Computed values

Formula  Space group  System  measured  Theory  Remark  Result
MnTe  Fm3̄m  -  MnTe (hexagonal NiAs type, P63/mmc): ordered moment = 4.8 μB (for Mn, neutron diffraction)  LDA  -  average band velocity magnitude at E_F 4.910 10⁵ m/s; spin polarization near the Fermi level -45.62 %; maximum local spin moment 3.657 μB
MgPbO₂  -  2D sheet, +1.5% biaxial strain in its plane  -  RPBE  doubtful  E_vac − E_CBM 1.9 eV
ordered Ta₁.₅Nb₀.₅O₅  Pm  -  -  PBEsol  -  minimum distance from O to its nearest neighbors 1.867 Å; largest O–ligand distance in the first coordination shell 2.203 Å
hexagonal FeNiGe  -  +2.4% biaxial strain in the (11-20) plane  -  LDA  -  net magnetization 0.5 μB/atom
MgAl  R-3m  -  -  AM05  -  D(E) averaged from about 0.2 eV below to about 0.2 eV above E_F 0.403 states/eV per atom; average band velocity magnitude at E_F 11.94 10⁵ m/s
ordered Mg₀.₅Zn₀.₅O  P6̄m2  -1.5% biaxial strain in the (10-10) plane  -  PBEsol  -  length of lattice vector c 4.217 Å; crystallographic density D_x 4.567 g/cm³; average nearest-neighbor distance 2.009 Å; minimum distance from Zn to its nearest neighbors 2.009 Å; largest Zn–ligand distance in the first coordination shell 2.108 Å; strain component in the direction normal to (101̄0) 1.844 %
CdSiAs₂  I4̄2d  on the lattice of ZnSiAs2  -  PBE  -  average nearest-neighbor distance 2.381 Å; average Cd-site bond length (4 nearest neighbors) 2.566 Å
NaNiRhF₆  P4₂nm  -  -  PBE+U  -  maximum local spin moment 1.840 μB
Sc₃InAl₃N₇  I4mm  -  -  PET-OMat-S+D3(BJ) (machine-learned potential)  -  formation energy -1.4 eV per atom
MgZn3O4  P3m1  -2.4% biaxial strain in the (0001) plane  -  RPBE  doubtful: the differences between the cells may be largely numerical noise or rounding  effective mass of electrons 0.25 mₑ
Al₃PAsSb  P3m1  -  -  PBEsol  doubtful  effective mass of electrons 0.14 mₑ
KScZr₂O₆  Pmm2  at 6 GPa  -  PBEsol  -  mean atomic volume 13 Å3/atom
GaAl₂PAs₂  P3m1  +1.5% uniaxial strain along [0001]  -  PBE  doubtful  static dielectric constant 13
ThCr2Si2-type LaPd₂As₂  -  +1% biaxial strain in the (001) plane  -  LDA  without LO-TO splitting  highest Γ-point phonon frequency 244 cm^-1
BaNi₂GaSi  I4mm  -  -  LDA  -  D(E) averaged from about 0.2 eV below to about 0.2 eV above E_F 0.491 states/eV per atom
K₂MgMn₄Sn₃  I4/mmm  -  -  PBE  -  net magnetization 0.0 μB/atom